H_{O} (site 3 of 3) in distrontium stannate (Sr2SnO4) (space group P42/ncm, no. 138) (1/16 substitution) was studied in HSE06, where its calculated maximum gap around the Fermi energy equals 3.388 eV and its calculated highest occupied to lowest unoccupied eigenvalue gap equals 0.000 eV. As measured, undoped Sr2SnO4 (Cmce) has an optical gap of 4.6 eV (roughly, at an unstated temperature, by optical absorption).
Within mTASK, Al_{Ge} (site 3 of 3) in Sn3Ge3Se2Te4 (space group P1, no. 1) (1/6 substitution) is found to have a calculated maximum gap around the Fermi energy of 0.227 eV and a calculated highest occupied to lowest unoccupied eigenvalue gap of 0.000 eV.
BaS (space group R-3m) (under +0.8% of biaxial strain in the (111) plane) was studied in PBEsol, where its calculated maximum gap around the Fermi energy equals 2.014 eV and its calculated highest occupied to lowest unoccupied eigenvalue gap equals 2.014 eV. Experiment gives unstrained BaS (phase not stated) a band gap of 3.81 eV (2 K, indirect, X-Γ).
Within DD-r2SCANH, Ga2SSe2 (space group Cm, no. 8) is found to have a calculated maximum gap around the Fermi energy of 1.799 eV and a calculated highest occupied to lowest unoccupied eigenvalue gap of 1.799 eV.
Within HISS, Ir_{V} (site 1 of 2) in monoclinic indium orthovanadate (space group C2/m, no. 12) (1/4 substitution) is found to have a calculated maximum gap around the Fermi energy of 3.333 eV, a calculated highest occupied to lowest unoccupied eigenvalue gap of 3.333 eV and a M_tot per cell of 2 μB.
Neutral Sn_{Ge} (site 4 of 4) in ordered Sn0.125Si0.375Ge0.5 (space group Fmm2, no. 42) (32-atom simulation cell) was studied in PBEsol, where its calculated maximum gap around the Fermi energy equals 0.356 eV and its calculated highest occupied to lowest unoccupied eigenvalue gap equals 0.356 eV.
Within HSE06, neutral Xe_{i} in BaMnZnF6 (space group P312, no. 149) (27-atom simulation cell) is found to have a calculated maximum gap around the Fermi energy of 4.887 eV, a calculated highest occupied to lowest unoccupied eigenvalue gap of 4.887 eV, a M_tot per cell of 15 μB and a largest on-site spin moment of 4.629 μB.
Within HSE06, BaCu2O2 (space group I41/amd, no. 141) is found to have a calculated maximum gap around the Fermi energy of 2.610 eV and a calculated highest occupied to lowest unoccupied eigenvalue gap of 2.610 eV.
Pd substituting for Al in YAlO3 (space group Pnma) (12.5% Pd) was studied in DD-PBE0 (remark: doubtful), where its calculated maximum gap around the Fermi energy equals 3.352 eV.
Within TM, Rb4HfTe4 (space group I-42m, no. 121) is found to have a calculated maximum gap around the Fermi energy of 2.400 eV and a calculated highest occupied to lowest unoccupied eigenvalue gap of 2.400 eV.
Cu_{Te} (site 4 of 5) in In7Te10 (space group R32, no. 155) (1/20 substitution) was studied in PBEsol, where its calculated maximum gap around the Fermi energy equals 0.233 eV and its calculated highest occupied to lowest unoccupied eigenvalue gap equals 0.000 eV.
C substituting for P (site 1 of 4) in InAl6P7 (space group I-4m2) (1 in 14) was studied in r2SCAN, where its calculated maximum gap around the Fermi energy equals 1.631 eV and its calculated highest occupied to lowest unoccupied eigenvalue gap equals 0.000 eV.
CsSc2F7 (space group Cmmm, no. 65) was studied in r2SCAN, where its calculated maximum gap around the Fermi energy equals 6.183 eV and its calculated highest occupied to lowest unoccupied eigenvalue gap equals 6.183 eV.
S_{O} (site 3 of 3) in double perovskite Ca2NiWO6 (1/24 substitution) was studied in HSE06, where its calculated maximum gap around the Fermi energy equals 3.208 eV, its calculated highest occupied to lowest unoccupied eigenvalue gap equals 3.208 eV, its M_tot per cell equals 8 μB and its largest on-site spin moment equals 1.763 μB.
Hg_{Ga} (site 3 of 6) in Ga6TeSe2S3 (space group P3m1, no. 156) (1/18 substitution) was studied in r2SCAN, where its calculated maximum gap around the Fermi energy equals 0.684 eV and its calculated highest occupied to lowest unoccupied eigenvalue gap equals 0.000 eV.
Within HSE06, S substituting for O (site 4 of 5) in RbLaW2O8 (space group C2/m) (1 in 16) is found to have a calculated maximum gap around the Fermi energy of 3.820 eV and a calculated highest occupied to lowest unoccupied eigenvalue gap of 3.820 eV.